Computed values

[r2SCAN + SOC] ordered W₀.₂₅Mo₀.₇₅Te₀.₅S₁.₅ (P6̄m2), holes (remark: The undoped crystal's own electrons and holes change the coefficient by 10 μV/K or more up to 10²⁰ per cm³ at 300 K, up to 10²⁰ at 600 K and up to 10²¹ at 900 K, and the second set's often at heavier doping and lower temperature too. Those values, of which some even have their sign reversed, hang on the overlap, and on giving electrons and holes the same relaxation time. r2SCAN can close a real gap): Seebeck coefficient S at T = 900 K and doping concentration 1e+18 cm⁻³ = -1 μV/K, Seebeck coefficient S at T = 900 K and doping concentration 1e+19 cm⁻³ = 0 μV/K, Seebeck coefficient S at T = 900 K and doping concentration 1e+20 cm⁻³ = 12 μV/K, Seebeck coefficient S at T = 900 K and doping concentration 1e+21 cm⁻³ = 40 μV/K
[DFT (r2SCAN)] L12 Fe₃Ge: Raman scattering efficiency S of the strongest mode = 0 ×10⁻⁹ per cm per sr, total Raman scattering efficiency S = 0 ×10⁻⁹ per cm per sr
[HSE06 + SOC] Ca₄AsNSe (I4mm): Seebeck coefficient S of the undoped material at 900 K = -284 μV/K
[r2SCAN+U+rVV10] Tl₂MnF₅·H₂O (Cmcm): square root of the a-axis mean-square displacement of Tl at 298 K = 0.155 angstrom, r.m.s. amplitude of vibration of thallium parallel to the b axis at 298 K = 0.155 angstrom, root-mean-square displacement of thallium along the c axis at 298 K = 0.144 angstrom, square root of the a-axis mean-square displacement of Mn at 298 K = 0.124 angstrom, r.m.s. amplitude of vibration of manganese parallel to the b axis at 298 K = 0.120 angstrom, root-mean-square displacement of manganese along the c axis at 298 K = 0.084 angstrom
[r2SCAN+rVV10] Ca₄P₂Te (I4̄2d): vibrational Helmholtz energy A_vib at 50 K = 31 meV/atom, vibrational Helmholtz energy A_vib at 100 K = 28 meV/atom, vibrational Helmholtz energy A_vib at 200 K = 10 meV/atom, vibrational Helmholtz energy A_vib at 298 K = -19 meV/atom, vibrational Helmholtz energy A_vib at 600 K = -150 meV/atom, vibrational Helmholtz energy A_vib at 1000 K = -383 meV/atom
[DFT (r2SCAN)] Li-Pd-In compound LiPdIn₂ (Fm3̄m): relative increase in electrical resistivity with temperature at 300 K = 0.35 % per K, resistivity ρ at T = 77 K = 2.0 μΩ·cm, ρ_wire (8 nm, 300 K, best of three axes) = 21 μΩ·cm, 300 K current-weighted mean free path of conduction electrons = 14 nm, Drude relaxation time at 300 K = 10 fs, carrier thermal conductivity at 300 K according to the Wiedemann–Franz law = 76 W m⁻¹ K⁻¹
[DFT (r2SCAN)] K₂Zn₂Si₈O₁₉ (C2): max. EO coefficient r_ij = 0.91 pm/V, maximum n³r = 3.54 pm/V, highest n³r normalized by the relative permittivity in the field direction = 0.59 pm/V
[DFT (r2SCAN)] silver magnesium fluoride (Ag₂MgF₄) (Cmmm): α_e = 3.40, conduction-band polaron binding energy = 133 meV, electron polaron mass = 1.1 m_0, dimensionless Fröhlich hole–phonon coupling constant = 7.04, mean longitudinal optical phonon energy = 37 meV
[r2SCAN+rVV10] potassium niobium sulfide (K₃NbS₄) (Pnma): mean on-site force constant Φ_ii of K = 29 N/m, mean on-site force constant Φ_ii of Nb = 430 N/m, mean on-site force constant Φ_ii of S = 121 N/m
[r2SCAN+rVV10] C10H12Br2CuN4O2 (P-1): mean on-site force constant Φ_ii of Cu = 150 N/m, mean on-site force constant Φ_ii of C = 820 N/m, mean on-site force constant Φ_ii of O = 491 N/m, mean on-site force constant Φ_ii of N = 630 N/m, mean on-site force constant Φ_ii of H = 232 N/m, mean on-site force constant Φ_ii of Br = 59 N/m
[HSE06 + SOC] strontium bismuth oxide (Sr₄Bi₂O) (I4mm), holes: Seebeck coefficient S at T = 600 K and doping concentration 1e+18 cm⁻³ = 485 μV/K, Seebeck coefficient S at T = 600 K and doping concentration 1e+19 cm⁻³ = 295 μV/K, Seebeck coefficient S at T = 600 K and doping concentration 1e+20 cm⁻³ = 134 μV/K
[DFT (r2SCAN)] tetragonal HfF₄: nearest-neighbour bond length d(Hf–F) = 2.03 angstrom
[DFT (r2SCAN)] magnesium vanadium oxide (Mg₂V₂O₇) (C2/c): α_e = 4.57, conduction-band polaron binding energy = 412 meV, electron polaron mass = 17 m_0, dimensionless Fröhlich hole–phonon coupling constant = 5.46, mean longitudinal optical phonon energy = 85 meV
[HSE06 + SOC] tantalum manganese iron germanide (TaMnFeGe) (F4̄3m), holes: Seebeck coefficient S at T = 300 K and doping concentration 1e+18 cm⁻³ = 423 μV/K, Seebeck coefficient S at T = 300 K and doping concentration 1e+19 cm⁻³ = 239 μV/K, Seebeck coefficient S at T = 300 K and doping concentration 1e+20 cm⁻³ = 130 μV/K, Seebeck coefficient S at T = 300 K and doping concentration 1e+21 cm⁻³ = 55 μV/K
[r2SCAN and r2SCAN+rVV10] gallium sulfide (GaS) (R3m) (remark: signs depend on the cell's orientation): ionic contribution to the clamped EO tensor element r22 = 0.05 pm/V, ionic contribution to the clamped EO tensor element r33 = 0.06 pm/V, ionic contribution to the clamped EO tensor element r51 = 0.04 pm/V, ionic contribution to the clamped EO tensor element r13 = 0.03 pm/V
[HSE06 + SOC] Na5CuO2S (P4/mmm), electrons: Seebeck coefficient S at T = 600 K and doping concentration 1e+18 cm⁻³ = -522 μV/K, Seebeck coefficient S at T = 600 K and doping concentration 1e+19 cm⁻³ = -326 μV/K, Seebeck coefficient S at T = 600 K and doping concentration 1e+20 cm⁻³ = -155 μV/K, Seebeck coefficient S at T = 600 K and doping concentration 1e+21 cm⁻³ = -86 μV/K
[DFT (r2SCAN)] ordered In₀.₂₅Ga₀.₇₅N (P3m1), 300 K: phonon thermal conductivity along the a axis = 99 W m⁻¹ K⁻¹, κ_ph ∥ b = 99 W m⁻¹ K⁻¹, κ_L along c = 56 W m⁻¹ K⁻¹; vs experiment: In0.25Ga0.75N (alloy, P63mc): thermal conductivity = 2.8 W/(m K) (film, 608 nm, 295 K, time-domain thermoreflectance)
[DFT (r2SCAN)] BaCoOS (Cmcm), 600 K: single-grain lattice thermal conductivity κ_l (a axis, 100 nm grain) = 1.4 W m⁻¹ K⁻¹, κ_L ∥ b (within one 100 nm grain) = 1.1 W m⁻¹ K⁻¹, κ_L along c in a single 100 nm grain = 1.8 W m⁻¹ K⁻¹
[r2SCAN + SOC] Pb4Zr3TiO12 (I4mm), electrons: Seebeck coefficient S at T = 300 K and doping concentration 1e+18 cm⁻³ = -368 μV/K, Seebeck coefficient S at T = 300 K and doping concentration 1e+19 cm⁻³ = -179 μV/K, Seebeck coefficient S at T = 300 K and doping concentration 1e+20 cm⁻³ = -52 μV/K
[r2SCAN + SOC] ordered ZnSe₀.₅S₀.₅ (P4̄m2), holes: Seebeck coefficient S at T = 600 K and doping concentration 1e+18 cm⁻³ = 627 μV/K, Seebeck coefficient S at T = 600 K and doping concentration 1e+19 cm⁻³ = 430 μV/K, Seebeck coefficient S at T = 600 K and doping concentration 1e+20 cm⁻³ = 246 μV/K, Seebeck coefficient S at T = 600 K and doping concentration 1e+21 cm⁻³ = 108 μV/K
[DFT (r2SCAN)] CeCuS2 (P21/c): magnetization M = 0.2 Bohr magnetons per atom
[HSE06 + SOC] BiMgO(AsO4) (P-1), electrons: Seebeck coefficient S at T = 900 K and doping concentration 1e+18 cm⁻³ = -748 μV/K, Seebeck coefficient S at T = 900 K and doping concentration 1e+19 cm⁻³ = -550 μV/K, Seebeck coefficient S at T = 900 K and doping concentration 1e+20 cm⁻³ = -352 μV/K, Seebeck coefficient S at T = 900 K and doping concentration 1e+21 cm⁻³ = -155 μV/K
[r2SCAN + SOC] C₁₀H₁₂O₁₄Y₂ (P1̄), conduction electrons (remark: The electrons are so heavy that they may hop rather than move in bands, which the calculation assumes): Seebeck coefficient S at T = 900 K and doping concentration 1e+18 cm⁻³ = -746 μV/K, Seebeck coefficient S at T = 900 K and doping concentration 1e+19 cm⁻³ = -548 μV/K, Seebeck coefficient S at T = 900 K and doping concentration 1e+20 cm⁻³ = -348 μV/K, Seebeck coefficient S at T = 900 K and doping concentration 1e+21 cm⁻³ = -134 μV/K
[DFT (r2SCAN)] ZnAlPS (R3m), at 300 K: single-grain lattice thermal conductivity κ_l (a axis, 100 nm grain) = 11 W m⁻¹ K⁻¹, κ_L ∥ b (within one 100 nm grain) = 11 W m⁻¹ K⁻¹, κ_L along c in a single 100 nm grain = 6.2 W m⁻¹ K⁻¹